Computed values

* tetragonal Pb₂CdTe₃ (lead cadmium telluride) in I4/mmm, no. 139, on the lattice of Hg2CdTe3: HSE06 calculated band-gap energy 0.00 eV
* monoclinic intermetallic TaCoIrAl₅ in P2, no. 3, Pmm2 order: HSE06 calculated band-gap energy 0.00 eV
* tetragonal intermetallic Nb₃MnFe₂ in P4/mmm, no. 123: optB88-vdW calculated band-gap energy 0.00 eV
* YAuOS in Cmme, +2% biaxial strain in the (001) plane: GW (G₀W₀@r²SCAN) calculated band-gap energy 1.04 eV
* monoclinic Cu₄ZnHgSn₂Se₆Te₂ in Cm, no. 8, +1.5% uniaxial strain along [010]: HSE06 calculated band-gap energy 0.42 eV
* orthorhombic Cu₂GaAlSe₄ (copper gallium aluminum selenide) in Aem2, no. 39: TASK calculated band-gap energy 0.48 eV [measured: CuAl0.5Ga0.5Se2 (alloy): band gap = 2.21 eV (single crystal, 10 K, from A exciton series, wavelength-modulated reflectivity)]
* MgZnSSe in Pm, +1.6% biaxial strain in the (001) plane: GW (G₀W₀@r²SCAN) calculated band-gap energy 3.59 eV
* trigonal intermetallic Mg₂Y₃Sn in P-3m1, no. 164, -2.4% biaxial strain in the (0001) plane: rSCAN calculated band-gap energy 0.00 eV
* rhombohedral HfSe₂ (hafnium selenide) in R-3m, no. 166: vdW-DF-C09 calculated band-gap energy 0.55 eV [measured: HfSe2 (P-3m1): band gap = 1.1 eV]
* Cs5AuO2Se in P4/mmm, on the lattice of Cs5AuO2Te: HSE06 calculated band-gap energy 2.22 eV
* C3F5AuClN in P21/m: DSH calculated band-gap energy 6.75 eV
* trigonal In₂Al₄As₅Sb in P3m1, no. 156: B3LYP calculated band-gap energy 1.58 eV
* hexagonal close-packed Ru, -1.6% biaxial strain in the (0001) plane: HSE06 calculated band-gap energy 0.00 eV [measured: unstrained Ru (P63/mmc): band gap = 0 eV (a metal, no gap)]
* trigonal In₂Al₆N₅As₃ in P3m1, no. 156: rSCAN calculated band-gap energy 0.00 eV
* tetragonal Al₃Sc₂In₂N₇ (aluminum scandium indium nitride) in I4/mmm, no. 139, -0.75% biaxial strain in the (001) plane: HSE06 calculated band-gap energy 1.63 eV
* FeRhAl2 in P4/mmm: WC calculated band-gap energy 0.00 eV
* monoclinic CsNa₂TaSe₃O in Cm, no. 8, at 1 GPa: HSE06 calculated band-gap energy 3.50 eV
* monoclinic HfZr₃Ni₂Ge₂Si₂ in Cm, no. 8, -1.5% biaxial strain in the (010) plane: BEEF-vdW calculated band-gap energy 0.00 eV
* orthorhombic Ga₂SiSe in Fdd2, no. 43: HSE06 calculated band-gap energy 1.79 eV
* triclinic C₁₈H₄I₄N₄S₄ in P-1, no. 2: LDA calculated band-gap energy 1.34 eV
* rhombohedral Mg₂Al₃GaO₈ (magnesium aluminum gallium oxide) in R-3m, no. 166: HSE06 calculated band-gap energy 6.36 eV
* orthorhombic InAl₃N₂As₂ in Cmm2, no. 35: BLYP calculated band-gap energy 0.00 eV
* Ga7P6Sb in Cm: PBE0 calculated band-gap energy 2.33 eV
* monoclinic MgY₂FeO₆ (magnesium yttrium iron oxide) in C2/m, no. 12, at 6 GPa: PBEsol calculated band-gap energy 0.00 eV
* tetragonal CaMnRuSi₂ (calcium manganese ruthenium silicide) in I-4m2, no. 119, spins parallel: HSE06 calculated band-gap energy 0.00 eV
* tetragonal intermetallic Ru₃Pt in I4/mmm, no. 139: r²SCAN calculated band-gap energy 0.00 eV
* cubic Y₂Ir₆B (yttrium iridium boride) in Fm-3m, no. 225, +2% biaxial strain in the (001) plane: HSE06 calculated band-gap energy 0.00 eV
* Te2SeSO8 in Cm, +1% uniaxial strain along [010]: GW (G₀W₀@r²SCAN) calculated band-gap energy 4.50 eV
* monoclinic Lu₆TeSSe in Cm, no. 8: HSE06 calculated band-gap energy 0.00 eV
* BaV3O8 in P21/m: PBEsol calculated band-gap energy 0.19 eV
* monoclinic LuMoO₄ (lutetium molybdenum oxide) in C2/c, no. 15: PBEsol calculated band-gap energy 0.00 eV
* Hg5S2SeTe2 in C2/m, on the lattice of Sn5S2SeTe2: PBEsol calculated band-gap energy 0.00 eV